First-principles data

GGA-PBEsol predicts that BaIr (space group P6<sub>3</sub>/mmc, No. 194) has a formation enthalpy of -0.17 eV/atom.
GGA-PBEsol predicts that Y<sub>2</sub>TaNbSe<sub>8</sub> (space group C2, No. 5) has a formation enthalpy of -1.11 eV/atom.
r²SCAN gives NaLi<sub>2</sub>AgI<sub>4</sub> (space group I-42m, No. 121) (remark: doubtful: it includes the strain energy of another functional's geometry) a formation enthalpy of -1.24 eV/atom.
rVV10 gives Ti2Ni-type Hf<sub>2</sub>Rh (remark: doubtful: it includes the strain energy of another functional's geometry) a formation enthalpy of -0.57 eV/atom. Experiment gives it a formation enthalpy of -201 kJ/mol (give or take 0.016).
r²SCAN+D3(BJ)-ATM gives Ga<sub>2</sub>AlAsSe<sub>3</sub> (space group Cm, No. 8) a formation enthalpy of -0.71 eV/atom.
HSE gives Mg<sub>2</sub>Sc<sub>2</sub>Co (space group I4/mmm, No. 139) (remark: doubtful: it includes the strain energy of another functional's geometry) a formation enthalpy of -0.29 eV/atom.
DFT-LDA predicts that Mg2Cd4S4TeSe (space group Cm) (remark: doubtful: it includes the strain energy of another functional's geometry) has a formation enthalpy of -0.82 eV/atom.
r²SCAN predicts that CuAuInAlTe<sub>4</sub> (space group I-4, No. 82) has a formation enthalpy of -0.35 eV/atom.
MACE-MPA-0 (machine-learned potential) gives Zr<sub>6</sub>SnBi<sub>2</sub> (space group P-62m, No. 189) a formation enthalpy of -0.38 eV/atom.
r²SCAN predicts that M-fergusonite SmNbO<sub>4</sub> (remark: doubtful: it includes the strain energy of another functional's geometry) has a formation enthalpy of -3.35 eV/atom.
optB88-vdW predicts that a sheet of WMo2ReS8 (space group Cm) (1 layer) (remark: doubtful: it includes the strain energy of another functional's geometry) has a formation enthalpy of -0.82 eV/atom.
MACE-MPA-0 (machine-learned potential) predicts that NbCr<sub>2</sub>W<sub>2</sub> (space group Cm, No. 8) has a formation enthalpy of 0.08 eV/atom.
MS2 predicts that Cd<sub>4</sub>Sn<sub>3</sub>GeAs<sub>8</sub> (space group C2, No. 5) (remark: doubtful: it includes the strain energy of another functional's geometry) has a formation enthalpy of -0.09 eV/atom.
GGA-PBEsol gives SrRu<sub>2</sub>O<sub>6</sub> (space group P-31m, No. 162) a formation enthalpy of -1.52 eV/atom.
GGA-PBEsol gives MgLaRhSi2 (space group I-4m2) a formation enthalpy of -0.76 eV/atom.
WC predicts that Sc<sub>3</sub>Zn<sub>4</sub>SnSi (space group P-6, No. 174) has a formation enthalpy of -0.59 eV/atom.
r²SCAN+SOC gives Pb<sub>2</sub>CdSSe<sub>2</sub> (space group Imm2, No. 44) (remark: doubtful: it includes the strain energy of another functional's geometry) a formation enthalpy of -0.58 eV/atom.
r²SCAN gives Fe<sub>8</sub>Al<sub>2</sub>Si (space group C2/m, No. 12) (remark: doubtful: it includes the strain energy of another functional's geometry) a formation enthalpy of -0.11 eV/atom.
HSE predicts that B<sub>8</sub>N<sub>3</sub>P<sub>4</sub>As (space group Pmm2, No. 25) (remark: doubtful: it includes the strain energy of another functional's geometry) has a formation enthalpy of -0.27 eV/atom.
r²SCAN gives K<sub>3</sub>Ag<sub>2</sub>AuAs<sub>2</sub> (space group C2/m, No. 12) a formation enthalpy of -0.50 eV/atom.
r²SCAN predicts that Be2SnSiAs4 (space group I-4) has a formation enthalpy of -0.26 eV/atom.
GGA-PBEsol predicts that HfNbCN (space group P3m1, No. 156) has a formation enthalpy of -1.17 eV/atom.
HSE gives CoPt<sub>2</sub>Cu (space group R3m, No. 160) (remark: doubtful: it includes the strain energy of another functional's geometry) a formation enthalpy of -0.14 eV/atom.
GGA-PBEsol predicts that TiNb2V (space group F-43m) has a formation enthalpy of 0.07 eV/atom.